Calculated properties

compound, space group, case, functional, remark, result, measured
monoclinic K4Fe2O5, P21/c, -, r2SCAN meta-GGA, -, bandwidth of the spin-wave dispersion 108 meV; maximum magnon velocity 40 km s⁻¹, -
BaFe(BO3)2, P-1, -, r²SCAN with spin–orbit coupling, -, magnetic anisotropy energy density 1.06 MJ/m³, -
orthorhombic CuInSeS, I212121, -, HSE06 with spin–orbit coupling, -, undoped Seebeck coefficient at 600 K -582 μV/K; undoped Seebeck coefficient at 900 K -370 μV/K, -
cubic SrRuO3, -, -, r2SCAN meta-GGA, -, spin-wave stiffness 260 meV Å²; micromagnetic exchange stiffness 3.5 pJ/m, "SrRuO3 (Pnma): spin stiffness = 94.2 meV Å² (at 10 K, by inelastic neutron scattering, on coaligned single crystals)"
tetragonal BaZrN2, P4/nmm, "Ba_{i}, in the growth that favours it most", r²SCAN with HSE06 band edges, further charges may be stable, midgap formation energy 1.58 eV, -
orthorhombic CoRh4Pt5, Pmmm, -, r2SCAN meta-GGA, -, asymmetry parameter of the electric field gradient at Co 0.05, -
K4B10O15(OH)4, C2/c, "interstitial K, in the growth that favours it most", r²SCAN with HSE06 band edges, -, midgap formation energy 1.82 eV, -
amorphous Co89B11, -, -, r2SCAN meta-GGA, a learned potential made the glass, E 146.195 GPa, -
NbP4O12, C2/c, at 300 K, r2SCAN meta-GGA, -, four-phonon scattering as a percentage of all scattering of heat-carrying phonons 10; coherence contribution to lattice thermal conductivity in percent 16, -
monoclinic Cu2Ga2Se3S, C2, -, GW (G0W0@r²SCAN), -, theoretical E_g (direct) 1.54 eV; theoretical band-gap energy (incl. SOC) 1.53 eV; theoretical smallest same-k valence-to-conduction gap with SOC 1.53 eV, "CuGaS0.5Se1.5 (alloy, I-42d): band gap = 1.87 eV (experimental value quoted from Samanta)"
monoclinic Sr5Ga6O14, P21/c, "Ga_{Sr}, site 4e at 0.16 0.09 0.47, in the growth that favours it most", r²SCAN with HSE06 band edges, -, midgap formation energy 1.03 eV, -
wakefieldite (YVO4), -, on the r2SCAN structure, G0W0@PBE, -, theoretical E_g (direct) 4.96 eV, band gap = 3.7 eV (host lattice of activated phosphor)